Calculated properties

1. B2 CoFe (Pm-3m): r2SCAN meta-GGA average volume per atom 11.5 A^3/atom; vs experiment: volume = 11.66 Å³/atom (diffraction)
2. SnTi₂TeS₂Se₃, ultrathin sheet: DFT (PBE) (remark: doubtful) work function φ 5.53 eV
3. CdMgC₂S₆ (R-3): r2SCAN meta-GGA unit cell dimension a 5.940 Å, cell length c 18.88 Å, density ρ 3.049 g/cc, average distance from each atom to its closest neighbor 1.893 Å, min. Mg–1NN distance 2.589 Å, largest Mg–ligand distance in the first coordination shell 2.589 Å
4. InVS₂Se₂ (Cm), +1.5% uniaxial strain along [001]: PBE+D3(BJ) unit cell dimension a 11.22 Å, cell parameter along the b axis 3.613 Å, cell length c 6.718 Å, density ρ 4.885 g/cc, average distance from each atom to its closest neighbor 2.434 Å, min. S–1NN distance 2.327 Å
5. TaN (P6₃/mmc): DFT (PBE) density ρ 15.04 g/cc, average distance from each atom to its closest neighbor 2.219 Å, unit cell dimension a 2.969 Å, cell length c 5.636 Å, average distance from the Ta site to its 6 nearest neighbors 2.219 Å; vs experiment: a = 3.048, c = 4.918 Å (diffraction); TaN (phase not stated): density = 14 g/cm³
6. TaTiN₂ (P-6): PET-OMat-S (machine-learned potential) average volume per atom 11.1 A^3/atom
7. Li₂PdSb (F-43m): PET-MAD-S 1.6 (machine-learned potential) lowest optical phonon frequency at Γ (imaginary shown as negative) 130.7 1/cm
8. Na₂Mg₂CS (P4mm), -0.75% biaxial strain in the (001) plane: DFT (PBEsol) average volume per atom 17.8 A^3/atom
9. KMgH₃ (Pm-3m), +1.5% biaxial strain in the (001) plane: DFT (PBEsol) lowest optical phonon frequency at Γ (imaginary shown as negative) 182.3 1/cm
10. Sr₂H₂ClBr (P4mm): DFT (PBEsol) average volume per atom 19.9 A^3/atom
11. Cr₄ZnSnC₂ (P-6m2): DFT (PBEsol) average volume per atom 11.6 A^3/atom
12. MgPt (P2₁3), -1.5% biaxial strain in the (001) plane, other dimensions held: SCAN electronic DOS in a window of about ±0.2 eV centered on the Fermi energy 0.377 states/eV per atom
13. NaMoO3 (Pm-3m): DFT (PBE) (remark: doubtful: it includes the strain energy of another functional's geometry) ΔEf -2.01 eV/atom
14. Be10ZnCdO12 (P1), +3% biaxial strain in the (010) plane: MACE-MPA-0 (machine-learned potential) elastic strain energy 13.85 meV per atom, half-trace of the in-plane stress tensor (compression negative) 8.731 GPa
15. Ga3Ge2 (P4/mbm): rSCAN (remark: doubtful: it includes the strain energy of another functional's geometry) ΔEf 0.29 eV/atom
16. Ru3SnC (Pm-3m), on the lattice of Mn3SnC: r2SCAN meta-GGA electronic DOS in a window of about ±0.2 eV centered on the Fermi energy 0.308 states/eV per atom
17. YScAl₂O₆ (P2₁/c), at 5 GPa: DFT (PBEsol) unit cell dimension a 5.153 Å, cell parameter along the b axis 5.166 Å, cell length c 9.586 Å, density ρ 4.305 g/cc, average distance from each atom to its closest neighbor 1.835 Å, min. O–1NN distance 1.749 Å
18. rock-salt CdS (Fm-3m), started as Pmmn: PBE+D3(BJ) energy relative to zinc blende 48.07 meV per atom
19. GeIn₃SbS₇ (P3m1): HSE06 hybrid DFT theoretical energy band gap 1.10 eV
20. WMoO6, sheet, +3% biaxial strain in its plane: HSE06@PBE theoretical energy band gap 3.58 eV
21. InGaAl₂P₄ (P3m1), P3m1 order with 10% unlike pairs: MACE-MPA-0 (machine-learned potential) average volume per atom 22.2 A^3/atom
22. Ta₃VS₁₀ (Pm): DFT (PBEsol) ΔEf -0.64 eV/atom
23. ordered Ge₀.₁Si₀.₉ (R3m), -3% biaxial strain in the (0001) plane: DFT-LDA (remark: doubtful) elastic strain energy 26.14 meV per atom
24. KLiTa₂O₆ (R3m): DFT-LDA (remark: doubtful) directional harmonic mean hole mass ⟨1/mh*⟩⁻¹ 2.011 m₀
25. PtO₈ICl (R3): rVV10 ΔEf 0.02 eV/atom
26. BiSb₃Se₄Te₂ (Pm), +1.6% biaxial strain in the (001) plane: PBE+D3(BJ) average volume per atom 28.8 A^3/atom
27. CuZn₄ (C2/m), +2% uniaxial strain along [100]: DFT (PBE) (remark: doubtful) elastic strain energy 2.051 meV per atom
28. YAlO₃ (Pnma): SCAN (remark: doubtful: it includes the strain energy of another functional's geometry) relative energy E_rel (reference: Pm-3m structure) -117.3 meV per atom
29. LiCdC₁₂ (P6/mmm): GFN1-xTB (tight binding) average volume per atom 11.9 A^3/atom
30. Ga₂AlBN₄ (Pm), -1% biaxial strain in the (001) plane: DFT (PBE) (remark: doubtful) directional harmonic mean hole mass ⟨1/mh*⟩⁻¹ 0.575 m₀
31. Ga₃As₂Sb (C222): PET-OMat-S (machine-learned potential) energy difference ΔE with respect to the I-4m2 ordered configuration -1.204 meV per atom
32. Rb2PtC2 (P-3m1): r2SCAN meta-GGA average volume per atom 26.3 A^3/atom; vs experiment: volume = 26.08 Å³/atom (diffraction)